Simulation summary

DFT-PBE predicts that ScIn2AlO6 (R3, #146) has an average volume per atom of 11.7 A^3/atom.

When unstrained NaNbO3 (Pbcm) is measured, the volume is 11.88 Å³/atom (diffraction). PBE+D3(BJ)-ATM+SOC predicts that sodium niobate (R3m, #160) (+0.75% biaxial strain parallel to (0001)) has an average volume per atom of 12.6 A^3/atom.